Simulation summary

## As1 F5 O1 Tl2 (I4mm, No. 107)
r2SCAN+rVV10 results
computed smallest same-k valence-to-conduction gap with SOC: 3.50 eV

## TlAgHgTe2 (C2/m)
r2SCAN+rVV10 results
computed smallest same-k valence-to-conduction gap with SOC: 0.44 eV

## I1 In1 O6 Ra1 (P312, No. 149)
r²SCAN results
computed smallest same-k valence-to-conduction gap with SOC: 2.83 eV

## Au1 Ga2 Li1 S4 (I-4, No. 82)
r²SCAN results
computed smallest same-k valence-to-conduction gap with SOC: 1.80 eV

## Cl9 S1 Sb1 (C2/m, No. 12)
r2SCAN+rVV10 results
computed smallest same-k valence-to-conduction gap with SOC: 2.06 eV

## Pa1 Sr2 Te6 Tl3 (C2/m, No. 12)
r2SCAN+rVV10 results
computed smallest same-k valence-to-conduction gap with SOC: 0.80 eV

## O4 Pb1 Se1 (I41/a, No. 88)
r²SCAN results
computed smallest same-k valence-to-conduction gap with SOC: 3.46 eV
experiment: O4 Pb1 Se1 (P21/c): band gap 4.3 eV (powder, diffuse reflectance)

## Al1 La1 O6 W1 (P312, No. 149)
r²SCAN results
computed smallest same-k valence-to-conduction gap with SOC: 3.47 eV

## F6 K1 Mg2 Tl1 (P4/mmm, No. 123)
r²SCAN results
computed smallest same-k valence-to-conduction gap with SOC: 4.86 eV

## Ba2 N4 Rb1 Re1 (Pmn21, No. 31)
r²SCAN results
computed smallest same-k valence-to-conduction gap with SOC: 2.50 eV

## monoclinic Ba2BiTaO6
r²SCAN results
computed smallest same-k valence-to-conduction gap with SOC: 2.30 eV
experiment: Ba2BiTaO6 (R-3): band gap 3.2 eV (film, 40 nm, optical absorption)

## F1 Ir1 Se2 (R3m, No. 160)
r2SCAN+rVV10 results
computed smallest same-k valence-to-conduction gap with SOC: 1.74 eV

## Pt1 S3 Sr1 (Pnma, No. 62)
r²SCAN results
computed smallest same-k valence-to-conduction gap with SOC: 1.28 eV

## Ca2 O2 Se2 Sn1 (C2/m, No. 12)
r²SCAN results
computed smallest same-k valence-to-conduction gap with SOC: 2.03 eV

## C5H5CuIN3O2 (P21/c, No. 14)
r2SCAN+rVV10 results
computed smallest same-k valence-to-conduction gap with SOC: 0.39 eV

## Ag1 Rb3 Te2 (R-3c, No. 167)
r2SCAN+rVV10 results
computed smallest same-k valence-to-conduction gap with SOC: 2.18 eV

## C10H10Br6N2O2U (P-1, No. 2)
r2SCAN+rVV10 results
computed smallest same-k valence-to-conduction gap with SOC: 2.13 eV

## Hf1 O9 Ra1 Si3 (P-6c2, No. 188)
r²SCAN results
computed smallest same-k valence-to-conduction gap with SOC: 5.33 eV

## H12 I8 Mg1 O6 (P-1, No. 2)
r2SCAN+rVV10 results
computed smallest same-k valence-to-conduction gap with SOC: 1.46 eV

## Ca1 O6 Te2 Zn1 (C2/c, No. 15)
r2SCAN+rVV10 results
computed smallest same-k valence-to-conduction gap with SOC: 3.63 eV

## RbNaInI3 (P21/m)
r2SCAN+rVV10 results
computed smallest same-k valence-to-conduction gap with SOC: 2.17 eV

## F9 Sb1 Xe2 (Cc, No. 9)
r2SCAN+rVV10 results
computed smallest same-k valence-to-conduction gap with SOC: 2.56 eV

## Ac1 Rb3 Sc2 Te6 (C2/m, No. 12)
r2SCAN+rVV10 results
computed smallest same-k valence-to-conduction gap with SOC: 1.73 eV

## Ba2Sr3CaTe6 (C2/m)
r2SCAN+rVV10 results
computed smallest same-k valence-to-conduction gap with SOC: 1.84 eV

## K2 La1 Np1 O6 (Fm-3m, No. 225)
r²SCAN results
computed smallest same-k valence-to-conduction gap with SOC: 1.00 eV

## Na1 O4 Rb1 Te1 (P63, No. 173)
r²SCAN results
computed smallest same-k valence-to-conduction gap with SOC: 3.51 eV

## NbS2ICl (P-1)
r2SCAN+rVV10 results
computed smallest same-k valence-to-conduction gap with SOC: 1.75 eV

## P3 Sb1 Se9 (Cc, No. 9)
r2SCAN+rVV10 results
computed smallest same-k valence-to-conduction gap with SOC: 1.38 eV

## As2 O8 Ra1 Zr1 (C2/m, No. 12)
r²SCAN results
computed smallest same-k valence-to-conduction gap with SOC: 4.62 eV

## Au1 Rb1 Te3 Th1 (Cmcm, No. 63)
r2SCAN+rVV10 results
computed smallest same-k valence-to-conduction gap with SOC: 1.21 eV

## Pb2In3PaSe6 (C2/m)
r2SCAN+rVV10 results
computed smallest same-k valence-to-conduction gap with SOC: 0.90 eV

## Cs1 F8 In1 Sn2 (P-1, No. 2)
r²SCAN results
computed smallest same-k valence-to-conduction gap with SOC: 3.73 eV